* Ta4WN5 in P-6m2: PET-OMat-S (machine-learned potential) shear modulus (Hill average) 203.7 GPa, Young's modulus (Hill average) 509.9 GPa, elastic constant C11 632.8 GPa, elastic constant C12 200.1 GPa, elastic constant C13 176.2 GPa, elastic constant C33 715.4 GPa
* Ga7P2As5 in R3m: PBE mean electron mass 0.03 electron masses
* Sr2InMnO5F in Pmmm: PBEsol (remark: not the ground state) bulk modulus 138 GPa
* V2NPO in P2/m: PET-OMAD-S (machine-learned potential) lowest optical phonon at the zone centre (negative if imaginary) -72.49 cm⁻¹
* La2YAl3O9 in P4/mmm, (001) in-plane biaxial strain of +0.75%: r2SCAN mean electron mass 0.54 electron masses
* Ti3AlC2 MAX phase: PBE+SOC density of states within about 0.4 eV of the Fermi level 0.328 states/eV per atom
* ordered GaTe0.75S0.25 in P3m1, -3% biaxial strain parallel to (0001), zero out-of-plane strain: GW (G₀W₀@PBE) theoretical band gap 0.87 eV
* wurtzite GaP in P63mc: PBEsol (remark: without LO-TO splitting) top optical phonon 366 cm⁻¹ [measured: GaP (zinc blende, F-43m): highest zone-centre phonon = 367.3 cm⁻¹ (300 K, Raman scattering)]
* FeNi in R-3m: PW91 density of states within about 0.2 eV of the Fermi level 0.885 states/eV per atom, mean Fermi velocity 3.547 10⁵ m/s, spin polarisation near the Fermi level -47.65 %, largest spin moment on one atom 2.469 μB [measured: FeNi (alloy, Fm-3m): ordered moment = 2.6 μB (for Fe, neutron diffuse scattering)]
* GaAlNSb in Pmm2: PET-MAD-S 1.6 (machine-learned potential) volume 18.3 Å³ per atom
* HgGeO3 in R32: WC (remark: doubtful) density of states within about 0.2 eV of the Fermi level 0.039 states/eV per atom
* WMoS4, sheet, on the lattice of WMoSe4: PBEsol (remark: without LO-TO splitting) top optical phonon 438 cm⁻¹
* SrTiO3 in Pm-3m, at the lattice parameters of SrHfO3: PBEsol (remark: doubtful) hole mass (harmonic mean over directions) 1.254 m_e
* rhombohedral perovskite HgTiO3 in R-3c, ε_[1-100] = +2%, uniaxial: PBEsol theoretical band gap 1.35 eV
* GeS in R3m: PET-OMat-S (machine-learned potential) volume 21.2 Å³ per atom [measured: GeS (Pnma): volume = 20.48 Å³/atom (diffraction)]
* Ga2TeSe in R3m, -2% biaxial strain in the (0001) plane: LDA theoretical band gap 0.36 eV [measured: GaTe0.5Se0.5 (alloy, monoclinic, C2/m): band gap = 1.8 eV (nanostructure, photoluminescence)]
* SiGe2C in P-4m2, +1.5% uniaxial strain along [100], other dimensions held: optB88-vdW density of states within about 0.2 eV of the Fermi level 0.064 states/eV per atom, energy relative to the unstrained cell 2.258 meV/atom, uniaxial stress, positive in tension 2.755 GPa
* LaPrCl6 in P-6, +2.4% biaxial strain in the (0001) plane: PBEsol volume 25.9 Å³ per atom
* AgBi2 in R-3m: r2SCAN+rVV10 (remark: doubtful) mean Fermi velocity 11.51 10⁵ m/s
* CsCl-type PdAl, (110) in-plane biaxial strain of -0.5%: PBE density 7.650 g/cm³, mean distance to the nearest neighbour 2.651 Å, shortest distance from Al to its first shell of neighbours 2.651 Å, longest distance from Al to its first shell of neighbours 2.668 Å, strain normal to the (110) plane 0.454 % [measured: unstrained PdAl (cubic, Pm-3m): density = 7.812 g/cm³ (phase stable above 1128 K, X-ray)]
* MnFePtCo9 in P3m1: MACE-MPA-0 (machine-learned potential) volume 11.7 Å³ per atom
* MnCuAsBr in P3m1, pressurized to 4 GPa: PBEsol density of states within about 0.2 eV of the Fermi level 0.447 states/eV per atom, mean Fermi velocity 3.394 10⁵ m/s, spin polarisation near the Fermi level 9.13 %, largest spin moment on one atom 3.483 μB
* Fe2Co3Ag3 in P4mm, ε_[001] = +1.5%, uniaxial: r2SCAN+rVV10 (remark: doubtful) spin polarisation near the Fermi level -68.01 %
* Zr2TiSe6 in P-3m1: optB88-vdW volume 24.8 Å³ per atom
* PdO in Fm-3m: PBEsol theoretical band gap 0.00 eV [measured: PdO (P42/mmc): optical gap = 0.6 eV (298 K, diffuse reflectance)]
* NiAg3 in I4/mmm: EAM (force field) (remark: without LO-TO splitting) top optical phonon 193 cm⁻¹
* ordered Sn0.25Si0.625Ge0.125 in P3m1, ε_[11-20] = -1%, uniaxial: r2SCAN volume 23.7 Å³ per atom
* LuAlZr2O7 in Imma: MACE-MPA-0 (machine-learned potential) volume 12.4 Å³ per atom
* HfMn6Ga6 in P6/mmm: r2SCAN net moment 1.08 μB per atom
* SrFe2P2 in I4/mmm, pressurized to 2.5 GPa: PBEsol lattice constant a 3.771 Å, lattice constant c 10.84 Å, density 5.631 g/cm³, mean distance to the nearest neighbour 2.361 Å, mean distance from the Sr site to its 22 nearest neighbours 3.367 Å [measured: SrFe2P2 (I4/mmm) at ambient pressure: a = 3.825, c = 11.612 Å (crystal structure determination)]
* WPCl in P-6m2, at the lattice parameters of WPBr: LDA density of states within about 0.2 eV of the Fermi level 0.877 states/eV per atom
* IrCu2Al3 in Fmm2: PBEsol density of states within about 0.2 eV of the Fermi level 0.383 states/eV per atom